DFT results

crystal & space group & system & method & result & measured \\
\hline
Ta$_2$NbMoC$_4$ (tantalum niobium molybdenum carbide) & No. 12 & +0.75% biaxial strain in the (100) plane & TPSS & computed band gap E$_g$ 0.00 eV & - \\
S$_2$SeSnZn$_2$ & No. 44 & - & DFT-LDA & cell volume per atom 18.7 A^3/atom & - \\
α-B & No. 166 & +0.75% uniaxial strain along [1-100] & DFT (r2SCAN) & lowest ω$_{opt}$(Γ) (< 0 if imaginary) 486.5 1/cm & - \\
CdZnW2O8 & P2 & +1.6% biaxial strain in the (100) plane, other dimensions held & DFT (PBEsol) & E$_{strain}$ 5.177 meV/atom; avg. in-plane stress (+ = tension) 4.587 GPa & - \\
1T-PtSe2 & P-3m1 & at 2 GPa & DFT (r2SCAN) & electronic density of states near the Fermi level (within about 0.2 eV) 0.194 states/eV per atom & - \\
Ba$_2$ZrPbO$_6$ (barium zirconium lead oxide) & No. 123 & - & DFT (PBEsol) & G$_H$ 81.90 GPa; Hill-averaged Young's modulus 206.0 GPa; elastic modulus C$_{11}$ 276.1 GPa; elastic modulus C$_{12}$ 74.32 GPa; elastic modulus C$_{13}$ 75.27 GPa & - \\
Ag-In compound Ag$_7$In$_3$ & No. 156 & -2.25% biaxial strain in the (0001) plane & LDA (VWN) & electronic density of states near the Fermi level (within about 0.2 eV) 0.320 states/eV per atom & - \\
vacancy-ordered double perovskite Rb2SnCl6 & Fm-3m & - & DFT (r2SCAN) & lowest ω$_{opt}$(Γ) (< 0 if imaginary) 28.82 1/cm; mean electronic dielectric constant ε$_∞$ 2.737; zero-frequency electronic refractive index (directional average) 1.654; birefringence Δn (n$_e$ − n$_o$) 0.000 & refractive index 1.665 (powder, at 589 nm, grain immersion in white light) \\
InGaAlP$_3$ (indium gallium aluminum phosphide) & No. 156 & - & DFT (PBE) & cell volume per atom 22.6 A^3/atom & - \\
BKO$_2$ & No. 227 & - & PET-OMat-S (machine-learned potential) & G$_H$ 98.80 GPa; Hill-averaged Young's modulus 242.8 GPa; elastic modulus C$_{11}$ 241.7 GPa; elastic modulus C$_{12}$ 102.8 GPa; elastic modulus C$_{44}$ 125.1 GPa & - \\
BiTaO$_4$ (bismuth tantalum oxide) & No. 88 & - & MACE-MPA-0 (machine-learned potential) & relative energy E$_{rel}$ (reference: Cmmm structure) -94.12 meV/atom & - \\
HNaO$_4$Se & No. 14 & on the lattice of NaHSO4 & DFT (r2SCAN) & CBM effective mass 0.62 mₑ & - \\